Simulation summary

Calculations on Ag2NiSn (Fm-3m) (at 12 GPa) with PET-OMat-S (machine-learned potential) yield a volume of 15.7 Å³/atom.
Calculations on Fe2PtNi (R3m) with MACE-MPA-0 (machine-learned potential) yield a volume of 13.0 Å³/atom.
With GGA-PBEsol, we obtain for MgPbBi2 (P4/mmm, tetragonal) a volume of 28.2 Å³/atom.
Calculations on Ba2TiTaO6 (P4/mmm) (at 12 GPa) with SevenNet-0 (machine-learned potential) yield a volume of 12.9 Å³/atom.
With optB88-vdW, we obtain for Co2NiSi6 (Immm, orthorhombic) a volume of 13.0 Å³/atom.
With DFT-LDA, we obtain for AlBN2 (Amm2, orthorhombic) a volume of 10.2 Å³/atom.
With PET-MAD-S 1.6 (machine-learned potential), we obtain for LiAsF6 (R-3) a volume of 11.5 Å³/atom.
Calculations on NbTiSi4 (F222, orthorhombic) (at 2.5 gigapascals) with PET-OMat-S (machine-learned potential) yield a volume of 14.3 Å³/atom.
Calculations on InGaAl2O6 (R3, rhombohedral) (under biaxial strain of -1.5% in the (0001) plane) with GGA-PBEsol yield a volume of 9.6 Å³/atom.
With PBE+D3(BJ), we obtain for Ga4Se3S (P3m1) (-1.2% biaxial strain in the (0001) plane) a volume of 23.3 Å³/atom.
Calculations on SiGe5N8 (Pm) (+0.75% uniaxial strain along [001]) with r²SCAN yield a volume of 12.1 Å³/atom.
With r²SCAN, we obtain for Nb5WC3B3 (P3m1) (at 7.5 GPa) a volume of 11.3 Å³/atom.
With GGA-PBEsol, we obtain for PtCdIn8 (C222, orthorhombic) a volume of 24.6 Å³/atom.
Calculations on Cd4SSeTe2 (Pm, monoclinic) with SevenNet-0 (machine-learned potential) yield a volume of 32.1 Å³/atom.
With SevenNet-0+D3(BJ) (machine-learned potential), we obtain for In2GaAlN4 (P3m1, trigonal) a volume of 13.3 Å³/atom.
With r²SCAN+D3(BJ), we obtain for Cd2ZnCl6 (P-3m1, trigonal) (+3% [11-20] uniaxial strain) a volume of 23.6 Å³/atom.
In experiments on HgTe (F-43m) at ambient pressure, the volume is 33.50 Å³/atom (diffraction). With WC, we obtain for cinnabar-type HgTe (at 1 gigapascals) a volume of 29.1 Å³/atom.
With GGA-PBE, we obtain for MgZn3S4 (P3m1, trigonal) a volume of 21.3 Å³/atom.
With PET-OMat-S+D3(BJ) (machine-learned potential), we obtain for SnMoS4 (P-6m2) (at 1.5 GPa) a volume of 19.0 Å³/atom.
Calculations on Mo3Al (Immm, orthorhombic) with WC yield a volume of 15.2 Å³/atom.
With PET-OMat-S (machine-learned potential), we obtain for HfSiC2 (P3m1, trigonal) a volume of 13.3 Å³/atom.
With MACE-MPA-0 (machine-learned potential), we obtain for IrAg2CuAl2 (P-4m2) (at 8 GPa) a volume of 17.0 Å³/atom.
With GGA-PBEsol, we obtain for Zr2GeSiO8 (I-4, tetragonal) a volume of 10.1 Å³/atom.
Experiment gives SnO (P4/nmm) a volume of 18.13 Å³/atom (296 K, diffraction). With DFT-LDA, we obtain for SnO (Pmn21, orthorhombic) a volume of 17.3 Å³/atom.
Calculations on Ta2IrCo5 (Amm2, orthorhombic) with DFT-LDA yield a volume of 11.9 Å³/atom.
With PBE+D3(BJ), we obtain for In5NP3As (P1, triclinic) (Cm-ordered) a volume of 24.0 Å³/atom.
With DFT-LDA, we obtain for Ag3In3SnSb (Pm, monoclinic) (under biaxial strain of +1.2% in the (010) plane) a volume of 22.7 Å³/atom.
Calculations on NiHgPb4 (I422) with GGA-PBE yield a volume of 26.3 Å³/atom.
When InTe (Fm-3m) is measured, the volume is 29.22 Å³/atom (diffraction). With PBE+D3(BJ), we obtain for InTe (R3m, rhombohedral) a volume of 35.2 Å³/atom.
Calculations on Co2Ni2GeSi3 (Pm, monoclinic) with RPBE yield a volume of 12.6 Å³/atom.
With MACE-MPA-0 (machine-learned potential), we obtain for Na3AgO (Pm-3m) a volume of 20.9 Å³/atom.
With r²SCAN, we obtain for ZrTa2C3 (P-3m1, trigonal) a volume of 11.7 Å³/atom.